SiP2 (Pbam): theory against experiment

Band gap: calculated: rev-vdW-DF2 0.64 eV; HSE 1.28 eV; r²SCAN+D3(BJ) 0.84 eV; vdW-DF2 0.91 eV; PBE+D3(BJ) 0.61 eV | measured: 1.89 eV (optical gap, 300 K, optical absorption)